DFT results

| formula | space group | case | measured | theory | calculated E_g [eV] |
|---|---|---|---|---|---|
| K₂Ca₂(SO₄)₃ | P2₁2₁2₁, #19 | - | - | hybrid DFT (HSE06) | 7.62 |
| Gd2YMg2Si3O11N | I-4 | - | - | hybrid DFT (HSE06) | 3.73 |
| Sc28InAs24Te8 | P-3m1 | no spin | - | r2SCAN+rVV10 | 0.00 |
| NaTl₂SbTe₃ | P2₁3, #198 | - | - | hybrid DFT (HSE06) | 1.09 |
| In₂GeI₈ | C2/m, #12 | - | - | r2SCAN+rVV10 | 1.79 |
| tetragonal SrC2 | I4/mmm | - | - | hybrid DFT (HSE06) | 2.95 |
| zinc metagermanate | C2/m, #12 | - | - | DFT (r2SCAN) | 2.91 |
| Hg₃(BF₄)₂F₄ | P6₃, #173 | - | - | HSE06+D3 | 3.74 |
| Mg₂HfSn₃I₁₄ | P1, #1 | - | - | hybrid DFT (HSE06) | 2.53 |
| K15Ga7Al8O28(NH2)F3 | P1 | - | - | hybrid DFT (HSE06) | 4.96 |
| Mg₂₀Sb₁₃ | R3̄m, #166 | - | - | r2SCAN+rVV10 | 0.16 |
| ordered Mg₀.₅Cd₀.₅BeS₂ | Pc, #7 | - | - | hybrid DFT (HSE06) | 4.08 |
| In₄Ga₂SbAs₅ | Pmm2, #25 | - | - | hybrid DFT (HSE06) | 0.34 |
| LiMg₄RhF₁₂ | P2₁2₁2, #18 | - | - | hybrid DFT (HSE06) | 4.71 |
| CsCu₂PaSe₄ | C2/m, #12 | - | - | an optimally tuned hybrid with spin-orbit coupling | 1.90 |
| HgBe₄Te₅ | P4̄m2, #115 | - | - | r2SCAN+rVV10 | 1.20 |
| paramelaconite (Cu₄O₃) | - | - | Cu4O3 (I41/amd): band gap 1.5 eV (film, optical absorption) | hybrid DFT (HSE06) | 2.50 |
| GdLuGaAlO₆ | P2₁, #4 | - | - | hybrid DFT (HSE06) | 6.71 |
| Ni₁₂Ge₂As₂P₂H | P1, #1 | spin polarization neglected | - | DFT (r2SCAN) | 0.00 |
| KNa₂Ba₄AgTe₄F₄ | P4̄2m, #111 | - | - | r2SCAN+rVV10 | 2.66 |
| NaLi2In3Rh4F24 | R-3 | - | - | DFT (r2SCAN) | 1.91 |
| monostrontium ruthenate | P6̄m2, #187 | - | SrRuO3 (phase not stated): band gap 0 eV (metallic, no gap) | DFT (r2SCAN) | 0.20 |
| MgZn₂BeTe₄ | I4̄, #82 | - | - | hybrid DFT (HSE06) | 2.84 |
| Mg₈Hg₃NbTe₁₂ | P1, #1 | - | - | hybrid DFT (HSE06) | 0.82 |
| Sr16Bi8Sc7RhO48 | P-1 | - | - | r2SCANh | 1.94 |
| Ca5Lu2O8 | Immm | - | - | DFT (r2SCAN) | 3.44 |
| W₃Te₂Se₄ | P3m1, #156 | - | - | hybrid DFT (HSE06) | 0.65 |
| SrCa₂Ru₂Al₂B | P4/mmm, #123 | - | - | DFT (r2SCAN) | 0.00 |
| Mg12O11(O2) | Cmme | - | - | hybrid DFT (HSE06) | 4.69 |
| ordered InAs₀.₁₂₅P₀.₈₇₅ | Pm, #6 | - | - | HSE06 with spin-orbit coupling | 1.25 |
| CuGaSi₂P₄ | I4̄2m, #121 | - | - | DD-r2SCANH with spin-orbit coupling | 1.13 |
| RhIr₃GaGe₃ | Pm, #6 | - | - | DFT (PBEsol) | 0.00 |